Computed values

We ran PBEsol on a substitutional Hg impurity at the In site (site 2 of 2) in orthorhombic indium aluminum antimonide (In4Al3Sb7) in Imm2 (sublattice concentration 1/8) and found that its calculated ε(lowest unoccupied) − ε(highest occupied) is 0.000 eV.
We ran TASK on a two-dimensional crystal of monoclinic strontium calcium iodide (Sr2CaI6) in C2/m (1-layer) and found that its calculated E_g is 5.9 eV.
We ran MACE-MPA-0 (machine-learned potential) on NaGeBiTe3 in P3m1 and found that its C44 is 16.77 GPa, its Voigt-Reuss-Hill Poisson ratio ν_VRH is 0.279, its speed of sound (longitudinal, polycrystalline) is 2.932 km/s, its transverse sound velocity v_t of the polycrystalline aggregate is 1.623 km/s and its elastic-constant Debye temperature T_D is 170.4 K.
When a neutral N vacancy (site 2 of 4) in tetragonal Ti3Nb2CN4 in I4mm (50-atom host supercell, chemical potentials taken from the elemental phases) is calculated with r2SCAN, the energy of formation is 3.0 eV.
We ran evGW0@r2SCAN on orthorhombic beryllium zinc sulfide (BeZnS2) in Pmn21 and found that its calculated E_g is 4.4 eV.
We ran r2SCAN+rVV10 on a neutral Sr vacancy (site 1 of 2) in Sr4HfCoO8 in Cmmm (28-atom cell, from the pure elements) (remark: doubtful: it includes the strain energy of another functional's geometry) and found that its energy of formation is 8.2 eV.
We ran r2SCAN+SOC on Ba substituting for Hf (15-fold site) in Hf5Si3 in P-31m (1 in 30) and found that its average DOS within approximately ±0.4 eV of the Fermi level is 0.499 states/eV per atom.
When tetragonal ordered Hg0.5Mg0.25Zn0.25Se in I-4 is calculated with PBEsol, the formation energy from the elements is -0.6 eV per atom.
When a substitutional Te impurity at the S site (site 2 of 2) in monoclinic ordered AlSCl0.5Br0.5 in Cm (sublattice concentration 1/12) is calculated with HSE06+D3(BJ), the calculated largest eigenvalue gap in the neighborhood of the Fermi level is 4.221 eV and the calculated ε(lowest unoccupied) − ε(highest occupied) is 4.221 eV.
When a substitutional Nb impurity at the vanadium site in monoclinic scandium silver vanadium oxide (ScAgV2O7) in C2 (sublattice concentration 1/6) is calculated with WC (remark: doubtful: it includes the strain energy of another functional's geometry), the substitution energy E_sub is -0.5 eV.
When the (100) surface plane of tetragonal strontium iridium silicide (SrIr2Si2) in P4/nmm (8.3 Å thick film) is calculated with MACE-MPA-0 (machine-learned potential), the surface energy per unit area is 1.3 J m-2.
When neutral W on the Al site (site 2 of 3) in orthorhombic intermetallic WAl3 in Pmm2 (32-atom simulation cell) is calculated with r2SCAN, the average DOS within approximately ±0.4 eV of the Fermi level is 0.348 states/eV per atom.
When the (110) surface plane of tetragonal intermetallic CrNi5 in P4/mmm (6.9 Å thick film) is calculated with PBEsol (remark: doubtful), the surface energy per unit area is 2.8 J m-2.
We ran HSE06 on the (110) surface plane of tetragonal ruthenium iridium silicide (Ru2IrSi3) in P4/mmm (8.3 Å thick film) and found that its E_vac − E_F is 5.0 eV.
When a sheet of MnNb2S6 in C2/m (2 layers) is calculated with r2SCAN (remark: not the ground state), the average DOS within approximately ±0.2 eV of the Fermi level is 0.267 states/eV per atom, the electron spin polarization in an energy window around E_F is -59.43 % and the highest spin magnetic moment among all atomic sites is 3.236 μ_B.
We ran r2SCAN on a substitutional I impurity at the Cl site (site 1 of 3) in monoclinic cesium calcium manganese chloride (CsCaMnCl6) in C2 (sublattice concentration 1/18) and found that its net spin magnetic moment per cell is 12 μ_B and its highest spin magnetic moment among all atomic sites is 3.857 μ_B.
We ran PBEsol on PbFCl-type HoSF and found that its highest spin magnetic moment among all atomic sites is 3.797 μ_B.
When a neutral Nb vacancy (16-fold site) in rhombohedral intermetallic Be3Nb in R-3m (Nb-rich environment, 48 atoms per supercell) is calculated with HSE06 (remark: doubtful: it includes the strain energy of another functional's geometry), the energy of formation is 4.2 eV.
When the (101) surface plane of tetragonal intermetallic YAuBi2 in P4/nmm (8.3 Å thick film) is calculated with HSEsol, the average DOS within approximately ±0.2 eV of the Fermi level is 0.366 states/eV per atom.
We ran r2SCAN on Mo substituting for Nb in Nb3Te4 in P63/m (1 in 12) and found that its substitution energy E_sub is 0.8 eV.
We ran r2SCAN on Ca2PdZn4Si3 in P-4m2 and found that its a-axis length is 4.076 Å and its c-axis lattice parameter is 10.67 Å.
When the (110) surface plane of tetragonal intermetallic Ti5Ru4Ga in P4/mmm (8.7 Å thick film) is calculated with HSE06, the E_vac − E_F is 4.7 eV.
We ran LDA on the (010) surface plane of monoclinic ordered Si0.5Ge0.5 in P21/m (film thickness: 7.8 Å, termination: H) and found that its electron affinity χ is 3.6 eV.
When the (100) surface plane of orthorhombic CdHg2SeTe2 in Cmc21 (6.7 Å thick film) is calculated with r2SCAN, the average nearest-neighbor distance is 2.728 Å, the film thickness t from the outermost nuclear positions is 4.835 Å and the minimum interatomic distance is 2.716 Å.
We ran rev-vdW-DF2 on orthorhombic intermetallic Rh2Cd5 in Pbam and found that its average DOS within approximately ±0.4 eV of the Fermi level is 0.408 states/eV per atom.
We ran optPBE-vdW on a neutral Al-on-Ni antisite in Ru2CoNi2Al5 in P4/mmm (40-atom cell, from the pure elements) (remark: doubtful: it includes the strain energy of another functional's geometry) and found that its energy of formation is 1.7 eV.
When the (110) surface plane of monoclinic intermetallic Ir3Zn7 in C2/m (14.7 Å thick film) is calculated with r2SCAN, the average nearest-neighbor distance is 2.552 Å, the film thickness t from the outermost nuclear positions is 13.96 Å and the minimum interatomic distance is 2.417 Å.
When rutile stannic oxide is calculated with HSE06, the a-axis length is 4.760 Å, the c-axis lattice parameter is 3.193 Å, the crystal density is 6.920 g/cm³, the average nearest-neighbor distance is 2.060 Å and the average distance between Sn and its 6 nearest neighbours is 2.061 Å. Experimentally, it has a = 4.74, c = 3.187 Å (powder, room-temperature XRD) and a density of 6950 kg/m³ (tetragonal, 293 K).
We ran PBEsol on the (010) surface plane of monoclinic intermetallic CoCu2Al in C2/m (6.7 Å thick film) and found that its E_vac − E_F is 4.1 eV.
When a sheet of VSn4Se10 in C2/m (1 layer) is calculated with HSE06+D3(BJ), the calculated E_g is 0.0 eV.
We ran HISS on the (100) surface of Ti4TaN4 in I4/m (6.6 Å film) and found that its calculated E_g is 0.0 eV.
We ran r2SCAN on a substitutional Sb impurity at the Te site (site 1 of 2) in orthorhombic barium indium telluride (BaIn2Te4) in Cccm (sublattice concentration 1/16) and found that its net spin magnetic moment per cell is 1 μ_B and its highest spin magnetic moment among all atomic sites is 0.412 μ_B.